barium calcium tungstate (I4/m)
functional: r²SCAN
calculated smallest valence-to-conduction band separation at the same k-point: 3.36 eV
experimental value: band gap 3.6 eV (powder, diffuse reflectance)